[PET-OMat-S (machine-learned potential)] Cs4 S5 V2 (Cm), (010)-plane biaxial strain: -1.6%: mean atomic volume = 42.6 Å³ per atom
[MACE-MPA-0 (machine-learned potential)] AuSbSe2 (R3m): stiffness matrix element C44 = 3.92 GPa, Voigt-Reuss-Hill Poisson ratio ν_VRH = 0.300, vL (polycrystal) = 1.831 km s⁻¹, transverse acoustic velocity vT in polycrystalline form = 0.978 km s⁻¹, elastic-constant Debye temperature TD = 108.5 K
[DFT-PBEsol] Co3 In2 Mn3 N2 (Pmmm): density ρ = 8.960 g/cc, avg. NN distance rNN = 2.056 Å, a-axis length = 3.761 Å, b lattice parameter = 3.879 Å, c-axis lattice parameter = 7.612 Å, ⟨d⟩ from the In site to its 12 NNs = 2.698 Å
[revPBE+D3(BJ)] Bi1 S3 Sb2 (P3m1): calculated band-gap energy = 0.00 eV
[PET-MAD-S 1.6 (machine-learned potential)] Cl1 N2 Sc1 V2 (P6̄m2): stiffness matrix element C44 = 69.52 GPa, Voigt-Reuss-Hill Poisson ratio ν_VRH = 0.248, vL (polycrystal) = 7.608 km s⁻¹, transverse acoustic velocity vT in polycrystalline form = 4.405 km s⁻¹, elastic-constant Debye temperature TD = 631.7 K
[DFT-PBE] Ni2In-type MnNiGe, ε_[11̄00] = -1.5%, uniaxial: mean strain normal to the load axis = 0.427 %
[DFT-PBEsol] MgInGa (I-4m2): enthalpy of formation = 0.11 eV per atom
[DFT-PBE] Al1 N2 Y1 (R3̄m): lowest optical-branch frequency at the BZ center (negative for an imaginary mode) = 156.1 cm^-1, ε∞ (isotropic average) = 8.061, isotropically averaged refractive index n(λ → ∞) = 2.839, Δn (ne − no) = 0.044
[PBE+D3(BJ)] rhombohedral Bi₂Se₃ (R3̄m), (0001)-plane biaxial strain: +3%: a-axis length = 4.269 Å, c-axis lattice parameter = 27.46 Å, density ρ = 7.525 g/cc, avg. NN distance rNN = 2.931 Å, minimum distance from Bi to its nearest neighbors = 2.890 Å, longest center-to-vertex distance in the Bi coordination polyhedron = 3.093 Å; vs measured: unstrained Bi2Se3 (R-3m): density 7500 kg/m³; unstrained Bi2Se3 (rhombohedral alpha, R-3m): a = 4.143, c = 28.636 Å (hexagonal setting)
[Vashishta (force field)] high quartz (SiO₂), ε_[11̄00] = +1.2%, uniaxial: strain energy = 0.425 meV/atom, tension-positive uniaxial stress = 0.805 GPa
[DFT-PBE] Mg1 O2 Zn1 (P4̄m2), (001) in-plane biaxial strain of +2.4%, no out-of-plane cell relaxation: effective mass of electrons = 0.25 mₑ
[HSE06@PBE] Al1 B2 N3 (P6₃mc), (0001) in-plane biaxial strain of +1%, no out-of-plane cell relaxation: calculated min. direct gap = 6.633 eV
[DFT-PBE] Mg1 N2 Si1 (P6̄m2) (remark: doubtful: the gap is so narrow that the bands may be crossed or inverted): calculated band-gap energy = 0.13 eV; vs measured: Mg1 N2 Si1 (wurtzite-type superstructure, orthorhombic, Pna21): band gap 5.6 eV (powder, X-ray absorption and emission spectroscopy)
[DFT-PBE] SrPb2Zr2Nb2O12 (R-3m), on the lattice of Ba2SrZr2Nb2O12: mh* (harmonic average over directions) = 1.594 mₑ
[PBE+D3(BJ)] NbW3Se8 (Pmm2): density of states within about 0.4 eV of the Fermi energy = 0.266 states/eV per atom
[optB86b-vdW] L11 PtCu, ε_[0001] = +2%, uniaxial: density of states within about 0.2 eV of the Fermi energy = 0.422 states/eV per atom, average vF = 7.587 10⁵ m/s
[DFT (LDA)] ferruccite (NaBF₄) (Cmcm), (001)-plane biaxial strain: -1%: strain energy = 0.737 meV/atom, mean in-plane stress σ∥ (positive = tensile) = -1.188 GPa
[PET-OMat-S (machine-learned potential)] Ge1 O6 Si2 (C222), (100) in-plane biaxial strain of +2%, no out-of-plane cell relaxation: strain energy = 9.264 meV/atom, mean in-plane stress σ∥ (positive = tensile) = 4.846 GPa
[PBE+D3] As1 Ga4 P1 Sb2 (Pm) (remark: doubtful: the cell isn't fully relaxed; without LO-TO splitting): ω_max(Γ) = 344 cm^-1
[DFT-PBEsol] KYAg8 (C2/m), -3% biaxial strain in the (001) plane: density of states within about 0.2 eV of the Fermi energy = 0.354 states/eV per atom
[PET-MAD-S 1.6 (machine-learned potential)] Br8 Cd1 Li3 Na3 (C2/m), (100)-plane biaxial strain: -1.5%: mean atomic volume = 24.7 Å³ per atom
[DFT-r2SCAN] Nb1 Ru2 Si2 Zr1 (Pm): minimum distance from Si to its nearest neighbors = 2.416 Å, longest center-to-vertex distance in the Si coordination polyhedron = 2.782 Å
[DFT-r2SCAN] WZ AlAs: incompressibility = 76 GPa; vs measured: AlAs (F-43m): bulk modulus 74 GPa (X-ray diffraction in a diamond anvil cell)
[GW (G0W0@LDA)] Al1 N1, (0001) in-plane biaxial strain of -2.4%, no out-of-plane cell relaxation: calculated min. direct gap = 6.689 eV; vs measured: unstrained Al1 N1 (wurtzite, P63mc): band gap 6.28 eV (300 K)